Calculated properties

We ran DFT (PBEsol) on MnP-type IrSi [Pnma] (remark: doubtful: the average over energy may be far from the value at the Fermi level itself, and can even change the other way) and found that its average DOS within approximately ±0.2 eV of the Fermi level is 0.435 states/eV per atom. When Ba2 O4 Pb1 Sr1 [#123] is calculated with r2SCAN+rVV10, the hole effective mass (harmonic mean over directions) is 0.217 m_e. When Ru2RhCo [P2/m] (on the lattice of Ru2RhPt) is calculated with r2SCAN meta-GGA, the average DOS within approximately ±0.2 eV of the Fermi level is 1.135 states/eV per atom, the ⟨vF⟩ is 3.793 10⁵ m/s, the spin polarization near the Fermi level is -6.73 %, the highest spin moment of any atom is 2.252 μ_B, the polarization-averaged intraband plasma energy is 6.871 eV and the (ρλ)_avg over directions is 5.746 10⁻¹⁶ Ω m². We ran DFT (PBEsol) on Co2 In3 Ti3 [#189] and found that its average DOS within approximately ±0.2 eV of the Fermi level is 0.559 states/eV per atom, its isotropic shear modulus μ (Hill approximation) is 69.88 GPa, its Young's modulus (Voigt–Reuss–Hill average) is 179.0 GPa, its C11 is 236.9 GPa, its C12 is 100.8 GPa and its C13 is 86.14 GPa. When TaW2MoP4 [Amm2] is calculated with r2SCAN meta-GGA, the average DOS within approximately ±0.2 eV of the Fermi level is 0.359 states/eV per atom. When As1 Ba3 Cl3 [#221] is calculated with r2SCAN meta-GGA, the calculated Eg (direct) is 1.253 eV. We ran HSE06+BSE on CaZrTeO6 [P312] and found that its binding energy of the first direct exciton is 1.019 eV and its index of refraction n at a wavelength of 589 nm accounting for electron-hole attraction is 1.972. When Cd4TeS3 [P-43m] is calculated with r2SCAN meta-GGA, the atomic volume is 27.6 Å^3/atom. When ordered Mg0.5Zn0.5BeS2 [#111] (+2% biaxial strain in the (001) plane) is calculated with rSCAN, the calculated band gap is 3.64 eV. When As1 Ga2 In1 Sb2 [#44] (+4.5% uniaxial strain along [001], other dimensions held) is calculated with DFT (PBEsol), the ΔE vs. the undeformed cell is 13.87 meV atom⁻¹ and the tension-positive uniaxial stress is 3.392 GPa. We ran HSE03 on C1 Hf1 In1 Ta1 [#187] and found that its atomic volume is 16.4 Å^3/atom. When Zn2SiO4 [Pbam] is calculated with optB86b-vdW, the CBM effective mass is 0.29 m_e. We ran r2SCAN meta-GGA on Ir1 Ni1 Pt1 Si3 [#160] (on the lattice of CoPtNiSi3) and found that its nearest-neighbor distance averaged over all atoms is 2.268 Å and its average distance from the Ir site to its 8 nearest neighbors is 2.462 Å. When SrNiRuSiGe [C2221] is calculated with vdW-DF-cx (remark: doubtful: it includes the strain energy of another functional's geometry), the mixing enthalpy with respect to I-4m2 SrNiRuGe2 and I-4m2 SrNiRuSi2 is -3.543 meV atom⁻¹. We ran PBEsol+DMFT on Mo3 Se8 Sn1 [#148] and found that its largest screened d-shell local moment in the paramagnetic phase is 1.166 μ_B, its max. d-shell μ_inst is 2.099 μ_B and its quasiparticle mass enhancement factor m*/mb is 2.657. We ran PET-OMat-S (machine-learned potential) on Al2 As3 P1 Sr3 [#5] (+1.2% uniaxial strain along [100]) and found that its ΔE vs. the undeformed cell is 0.837 meV atom⁻¹ and its tension-positive uniaxial stress is 0.823 GPa. We ran DFT (PBEsol) on Mg3 O1 Sn1 [#221] (remark: without LO-TO splitting) and found that its highest phonon wavenumber at q = 0 (without LO–TO splitting) is 326 cm^-1. We ran HSE06 hybrid DFT on Cu2HgSnSeTe3 [Cm] (remark: doubtful) and found that its calculated Eg (direct) is 0.362 eV. When ordered Ga0.8Al0.2N [#160] is calculated with r2SCAN meta-GGA, the CBM effective mass is 0.20 m_e. When Al4 Co3 Sc1 [#229] is calculated with PBEsol+SOC, the magnetization M is 0.08 μB per atom. We ran TASK on Nb2SnS2Se4 [P3m1] and found that its average DOS within approximately ±0.2 eV of the Fermi level is 0.467 states/eV per atom. We ran r2SCAN meta-GGA on Ba2 Bi1 K2 Sb1 [#115] and found that its lowest zone-center optical phonon frequency (negative if imaginary) is 29.41 cm^-1, its average high-frequency dielectric constant is 5.788 and its directionally averaged long-wavelength refractive index is 2.406. When ordered YZnAl2Si0.5Ge0.5 [#38] is calculated with r2SCAN meta-GGA, the atomic volume is 18.2 Å^3/atom. When K3VO4 [I-42m] (+2% biaxial strain in the (001) plane) is calculated with r2SCAN meta-GGA, the ΔE vs. the undeformed cell is 1.314 meV atom⁻¹ and the mean in-plane stress (negative in compression) is 0.490 GPa. We ran r2SCAN+D3(BJ) on 1T-HfSe2 (+1% uniaxial strain along [0001]) and found that its calculated Eg (direct) is 1.788 eV. In experiments on unstrained HfSe2 (1T, P-3m1), the smallest direct gap is 2.02 eV (reflectivity). We ran mBEEF on OsRu3Se8 [R-3] and found that its hole effective mass (harmonic mean over directions) is 1.431 m_e. When ordered In0.25Ga0.75P0.5Sb0.5 [#156] is calculated with PET-OMat-S (machine-learned potential), the isotropic shear modulus μ (Hill approximation) is 30.33 GPa, the Young's modulus (Voigt–Reuss–Hill average) is 76.23 GPa, the C11 is 93.90 GPa, the C12 is 36.15 GPa, the C13 is 23.78 GPa and the C33 is 114.8 GPa. We ran r2SCAN+D3(BJ) on Al1 C1 Nb2 [#166] (-1.5% biaxial strain in the (0001) plane) and found that its average DOS within approximately ±0.2 eV of the Fermi level is 0.593 states/eV per atom, its ⟨vF⟩ is 4.070 10⁵ m/s, its ΔE vs. the undeformed cell is 6.728 meV atom⁻¹ and its mean in-plane stress (negative in compression) is -5.008 GPa. When Be1 Cd2 S1 Se2 [#156] is calculated with HSE03, the calculated Eg (direct) is 1.792 eV and the hole effective mass (harmonic mean over directions) is 0.372 m_e. We ran HSE06+D3(BJ) on Br6 Ti1 V1 [#162] and found that its isotropic shear modulus μ (Hill approximation) is 10.48 GPa, its Young's modulus (Voigt–Reuss–Hill average) is 26.17 GPa, its C11 is 29.76 GPa, its C12 is 7.05 GPa, its C13 is 4.68 GPa and its C33 is 75.00 GPa. We ran vdW-DF-cx on Au3 Bi2 K1 Rb2 [#166] and found that its ΔHf is -0.33 eV per atom. We ran DFT (PBEsol) on Au1 Cu2 In2 [#156] (remark: without LO-TO splitting) and found that its highest phonon wavenumber at q = 0 (without LO–TO splitting) is 215 cm^-1.